1. ordered Mg$_{0.5}$Hg$_{0.5}$SiAs$_2$ (I$\bar{4}$): r2SCANh calculated smallest direct gap 1.64 eV, calculated band gap including spin-orbit coupling 1.58 eV, crystallographic density D$_x$ 5.14 g/cm3, energy relative to competing phases 10 meV per atom
2. K$_2$Zn$_3$SiAs$_4$ (C222): hybrid DFT (HSE06) calculated smallest direct gap 1.02 eV, calculated band gap including spin-orbit coupling 0.93 eV
3. Na$_2$HgO$_2$ (I4/mmm): hybrid DFT (HSE06) calculated smallest direct gap 2.99 eV
4. GdScO$_3$ (Pnma): hybrid DFT (HSE06) calculated smallest direct gap 6.22 eV, crystallographic density D$_x$ 6.65 g/cm3, energy relative to competing phases 8 meV per atom [measured: density = 6.638 g/cm³ (perovskite, from unit-cell volume)]
5. Ca3Al3SbSi2O14 (P321): hybrid DFT (HSE06) calculated smallest direct gap 6.13 eV, calculated band gap including spin-orbit coupling 5.99 eV
6. KPt$_2$S$_3$ (R$\bar{3}$m): hybrid DFT (HSE06) calculated smallest direct gap 2.08 eV
7. GeAs2Te4 (R3m): hybrid DFT (HSE06) calculated smallest direct gap 0.05 eV, calculated band gap including spin-orbit coupling 0.00 eV
8. Al$_2$SeO$_6$ (P4$_2$/mnm): hybrid DFT (HSE06) calculated smallest direct gap 3.77 eV, crystallographic density D$_x$ 4.80 g/cm3, energy relative to competing phases 58 meV per atom
9. In$_6$Se$_7$ (P2$_1$/m): hybrid DFT (HSE06) calculated smallest direct gap 0.42 eV, calculated band gap including spin-orbit coupling 0.42 eV [measured: smallest direct gap = 0.81 eV (20 K, microthermoreflectance), band gap = 0.73 eV (300 K, microtransmittance)]
10. AgAlO$_2$ (P6$_3$/mmc): hybrid DFT (HSE06) calculated smallest direct gap 4.08 eV
11. Tl$_2$Ti$_2$O$_5$ (C2/m): hybrid DFT (HSE06) calculated smallest direct gap 3.35 eV
12. CuHg$_2$AlTe$_4$ (Pmn2$_1$): HSE06+D3 calculated smallest direct gap 1.19 eV, calculated band gap including spin-orbit coupling 0.94 eV, crystallographic density D$_x$ 7.03 g/cm3, energy relative to competing phases 10 meV per atom